First-principles data

Calculations on Mn4Cu6Sr3Ba3O8S6 (space group No. 1) with r²SCAN+U yield a cell volume per atom of 17 Å³/atom.

With r²SCAN+rVV10, we obtain for Nb2Tl2O7 pyrochlore a cell volume per atom of 14 Å³/atom.

With r²SCAN, we obtain for Ca2YbCd2As2Se2 (space group R-3m) a cell volume per atom of 25 Å³/atom.

With r²SCAN+rVV10, we obtain for TiMgN2 (space group No. 166) a cell volume per atom of 10 Å³/atom.

With r²SCAN, we obtain for Cu4AcLa (space group No. 12) a cell volume per atom of 22 Å³/atom.

With GGA-PBEsol, we obtain for Ni12TaGe3 (space group No. 123) a cell volume per atom of 11 Å³/atom.

With r²SCAN, we obtain for PbZr (space group No. 63) a cell volume per atom of 24 Å³/atom.

With r²SCAN+rVV10, we obtain for KYNb2Cl12 (space group P4/mcc) a cell volume per atom of 26 Å³/atom.

Calculations on CoGeTeO6 (space group No. 102) with r²SCAN yield a cell volume per atom of 10 Å³/atom.

Experimentally, SiC (R3m) has a volume of 10.35 Å³/atom (diffraction). With HSE, we obtain for SiC (space group No. 61) a cell volume per atom of 10 Å³/atom.

Calculations on CsK6Lu7Hf5O24 (space group C2/m) with r²SCAN yield a cell volume per atom of 17 Å³/atom.

With r²SCAN+rVV10, we obtain for Mo2NbO6 (space group No. 136) a cell volume per atom of 11 Å³/atom.

With HSE, we obtain for Zn(N3)2 (space group C2) a cell volume per atom of 15 Å³/atom.

Calculations on In2Hf2ScN2 (space group No. 166) with r²SCAN yield a cell volume per atom of 16 Å³/atom.

Calculations on Hf13Eu4N21 (space group No. 12) with r²SCAN yield a cell volume per atom of 13 Å³/atom.

Calculations on HgIn2SnS6 (space group I41/amd) with r²SCAN+rVV10 yield a cell volume per atom of 24 Å³/atom.

With r²SCAN, we obtain for SnBaN2 (space group No. 166) a cell volume per atom of 16 Å³/atom.

Calculations on AcLa2S4 (space group No. 63) with GGA-PBEsol yield a cell volume per atom of 27 Å³/atom.

Calculations on Ti13P2S27 (space group No. 143) with HSE06+D3 yield a cell volume per atom of 18 Å³/atom.

Calculations on PtPdCd2Sm4O12 (space group No. 146) with r²SCAN yield a cell volume per atom of 13 Å³/atom.

Calculations on In7Au8PbSe16 (space group No. 81) with r²SCAN yield a cell volume per atom of 29 Å³/atom.

Calculations on W2PdN3 (space group No. 187) with GGA-PBEsol yield a cell volume per atom of 11 Å³/atom.

As measured, CdTe (F-43m) has a volume of 34.01 Å³/atom (diffraction). Calculations on CdTe with r²SCAN yield a cell volume per atom of 35 Å³/atom.

Calculations on SnAg2SeS2 (space group No. 36) with r²SCAN+rVV10 yield a cell volume per atom of 25 Å³/atom.